First-principles data

Calculations on rock-salt YN (space group Fm-3m) with revM06 yield a volume of 14.7 Å^3/atom. In the lab, YN (Fm-3m) shows a volume of 14.65 Å³/atom (diffraction).
With PET-OMat-S (machine-learned potential), we obtain for Mg3Pt2In2 (space group R-3m, #166) an isotropic shear modulus μ (Hill approximation) of 21.34 GPa, an E_Hill of 59.05 GPa, a C11 of 143.6 GPa, a C12 of 110.2 GPa, a C13 of 36.96 GPa and a C33 of 127.9 GPa.
Calculations on GaSc2N3 (space group Cmcm) (+3% biaxial strain in the (100) plane) with HSE06 yield a theoretical bandgap of 2.20 eV.
With PET-MAD-S 1.6 (machine-learned potential), we obtain for In2Al3As4Bi (space group I-4m2, #119) a volume of 26.8 Å^3/atom.
Calculations on MgLaIrGe2 (space group C2, #5) with PBEsol yield an E_f of -0.66 eV per atom.
Calculations on CoPt7 (space group Fm-3m) (+1% biaxial strain in the (001) plane) with PBEsol yield a mass per unit volume of 20.12 g/cm³, an average nearest-neighbor distance of 2.739 Å, a distance from platinum to the closest atom in its first coordination shell of 2.739 Å, a largest Pt–ligand distance in the first coordination shell of 2.770 Å and a strain perpendicular to the (001) plane of -1.220 %.
With r²SCAN-L, we obtain for C2H4S2 (space group Pna2_1, #33) a theoretical lowest direct bandgap of 2.245 eV.
Calculations on Ti6In2N (space group P-3m1) with HSE06 yield a theoretical bandgap of 0.00 eV.